When Fe$_{7}$Co intermetallic (C2/m, no. 12) is calculated with EAM (force field) (remark: without LO-TO splitting), the ω$_{max}$(Γ) is 318 cm^-1.
When PtAl$_{7}$ intermetallic (R-3m, no. 166) is calculated with PET-OMat-S (machine-learned potential), the heat of formation is -0.19 eV/atom.
When Mg2SSe (P-4m2) (+1.2% biaxial strain in the (001) plane) is calculated with PBE, the cell volume per atom is 25.1 Å^3/atom.
We ran r²SCAN on SrBi2TiO6 (P4/mmm) and found that its net spin moment is 0.20 μB/atom.
We ran PBEsol on indium gallium aluminum oxide (InGa$_{2}$AlO$_{6}$) (R3, no. 146) (-4.5% biaxial strain in the (0001) plane) and found that its cell length a is 4.850 Å, its cell length c is 14.14 Å, its crystal density is 6.524 g/cm3, its average distance from each atom to its closest neighbor is 1.894 Å, its shortest O–X distance (X in the first shell) is 1.867 Å and its longest O bond length in the first coordination shell is 2.230 Å.
When ordered GaSe$_{0.875}$S$_{0.125}$ (P3m1, no. 156) (at 1.5 GPa) is calculated with PBE0@PBE, the calculated minimum direct band gap is 2.160 eV.
When TiNb$_{3}$Ru$_{4}$ intermetallic (P4/mmm, no. 123) (-3.6% biaxial strain in the (001) plane, other dimensions held) is calculated with PBE, the average distance from each atom to its closest neighbor is 2.628 Å, the shortest Nb–X distance (X in the first shell) is 2.662 Å and the longest Nb bond length in the first coordination shell is 3.083 Å.
When Nb3Mo3PtAl (Pmm2) is calculated with PET-MAD-S 1.6 (machine-learned potential), the cell volume per atom is 16.3 Å^3/atom.
When hafnium titanium silicide (HfTi$_{2}$Si$_{2}$) (I4/mmm, no. 139) (+2.4% biaxial strain in the (110) plane) is calculated with PBE, the cell length a is 3.806 Å, the cell length c is 11.78 Å, the crystal density is 6.437 g/cm3, the average distance from each atom to its closest neighbor is 2.551 Å, the shortest Ti–X distance (X in the first shell) is 2.605 Å and the longest Ti bond length in the first coordination shell is 2.746 Å.
When yttrium lutetium chloride (YLuCl$_{6}$) (C2, no. 5) (-0.5% uniaxial strain along [100]) is calculated with PBE+D3(BJ), the longest Cl bond length in the first coordination shell is 2.643 Å and the mean transverse strain ε$_{trans}$ is 0.160 %.
When potassium zinc sulfide (K$_{6}$ZnS$_{4}$) (P6$_{3}$mc, no. 186) (+1.5% uniaxial strain along [11-20], other dimensions held) is calculated with HSE06@PBE, the calculated VBM–CBM gap is 3.00 eV.
When GeSiN$_{2}$O (Cc, no. 9) (-1% uniaxial strain along [010]) is calculated with BLYP, the cell volume per atom is 13.4 Å^3/atom.
We ran PBEsol on HfTi3O8 (Pm) (+2% biaxial strain in the (001) plane) and found that its electron band mass is 1.07 m_e.
We ran MACE-MPA-0 (machine-learned potential) on tungsten chromium boride (WCrB$_{8}$) (C2/m, no. 12) (+3.6% biaxial strain in the (001) plane, other dimensions held) and found that its strain energy is 43.87 meV/atom and its ⟨σ$_{∥}$⟩ (tension positive) is 22.32 GPa.
When CoPd$_{3}$Cu$_{2}$Sn$_{6}$ intermetallic (P-3m1, no. 164) (-1% uniaxial strain along [0001]) is calculated with PBE (remark: doubtful: the average over energy may be far from the value at the Fermi level itself, and can even change the other way), the mean density of states in a window of roughly ±0.4 eV centred on E$_{F}$ is 0.501 states/eV per atom.
We ran GW (G0W0 from PBE) on cubic HfO2 (Fm-3m) and found that its calculated minimum direct band gap is 5.102 eV. Measurements on HfO2 (phase not stated) find a smallest direct gap of 5.9 eV.
We ran LDA on ZrSnS$_{2}$Se$_{2}$ (P3m1, no. 156) (+2% uniaxial strain along [1-100]) (remark: doubtful: the gap is so narrow that the bands may be inverted) and found that its electron band mass is 0.39 m_e.
We ran r²SCAN on bismuth iron aluminum oxide (Bi$_{2}$FeAlO$_{6}$) (R3, no. 146) (+1% biaxial strain in the (0001) plane) (remark: not the ground state) and found that its maximum local spin moment is 4.099 μB, its strain energy is 2.324 meV/atom and its ⟨σ$_{∥}$⟩ (tension positive) is 3.443 GPa.
We ran r²SCAN on hafnium titanium vanadium nitride (Hf$_{2}$Ti$_{3}$VN$_{6}$) (Cm, no. 8) (+1.5% uniaxial strain along [001], other dimensions held) and found that its mean density of states in a window of roughly ±0.4 eV centred on E$_{F}$ is 0.392 states/eV per atom, its strain energy is 3.542 meV/atom and its longitudinal stress in uniaxial tension (+) or compression (−) is 7.324 GPa.
When magnesium tin oxide (Mg$_{3}$SnO) (Pm-3m, no. 221) is calculated with HSE06, the calculated VBM–CBM gap is 0.00 eV.
When iron nickel oxide (Fe$_{3}$Ni$_{3}$O$_{8}$) (Imm2, no. 44) is calculated with LDA (remark: doubtful), the mean density of states in a window of roughly ±0.4 eV centred on E$_{F}$ is 0.677 states/eV per atom, the near-E$_{F}$ spin polarization is -67.68 % and the maximum local spin moment is 3.261 μB.
When Zn2SnSiO6 (R3) (+2.4% biaxial strain in the (0001) plane) is calculated with PBE+D3(BJ), the electron band mass is 0.23 m_e.
We ran PBE on TiTaGe2Si2 (F222) (+3% shear strain between [010] and [001]) and found that its mean density of states in a window of roughly ±0.2 eV centred on E$_{F}$ is 0.290 states/eV per atom, its strain energy is 3.523 meV/atom and its shear stress τ is 2.442 GPa.
We ran PBE on lead tin titanium oxide (Pb$_{2}$SnTiO$_{6}$) (I4/m, no. 87) (+2% biaxial strain in the (100) plane, other dimensions held) and found that its average distance from each atom to its closest neighbor is 2.150 Å, its shortest Sn–X distance (X in the first shell) is 2.107 Å and its longest Sn bond length in the first coordination shell is 2.132 Å.
When a sheet of SnGeSb4Te8 is calculated with r²SCAN, the calculated minimum direct band gap is 0.492 eV.
When In$_{2}$Ga$_{2}$SiO$_{8}$ (C2/m, no. 12) is calculated with PBE, the heat of formation is -1.86 eV/atom.
We ran SevenNet-l3i5+D3(BJ) (machine-learned potential) on Zr2SiN4 (Pm) (remark: doubtful: it relaxed to a cell whose proportions differ from the given one's by over 8%) and found that its VRH shear modulus G is 22.15 GPa and its Hill-averaged Young's modulus is 61.13 GPa.
We ran PBEsol on tantalum niobium molybdenum carbide (Ta$_{2}$Nb$_{2}$Mo$_{2}$C$_{3}$) (C2/m, no. 12) (+3% biaxial strain in the (001) plane) and found that its mean density of states in a window of roughly ±0.2 eV centred on E$_{F}$ is 0.414 states/eV per atom, its strain energy is 36.66 meV/atom and its ⟨σ$_{∥}$⟩ (tension positive) is 14.44 GPa.
When silver(I) selenide (Ag$_{2}$Se) (Pn-3m, no. 224) (at 1 GPa) is calculated with PBEsol+D3(BJ), the cell volume per atom is 27.6 Å^3/atom. In experiments on Ag2Se (P212121) at ambient pressure, the volume is 19.80 Å³/atom (diffraction).
We ran revPBE on scheelite-type KO$_{4}$I and found that its calculated VBM–CBM gap is 2.52 eV.
When LiPdGaH6 (P-31c) is calculated with PBEsol, the cell volume per atom is 8.3 Å^3/atom.
We ran PBE on TiWRh2 (P4/mmm) (+1.6% biaxial strain in the (001) plane) and found that its mean density of states in a window of roughly ±0.2 eV centred on E$_{F}$ is 0.916 states/eV per atom, its mean Fermi velocity ⟨v$_{F}$⟩ is 3.564 10⁵ m/s, its strain energy is 8.857 meV/atom and its ⟨σ$_{∥}$⟩ (tension positive) is 5.738 GPa.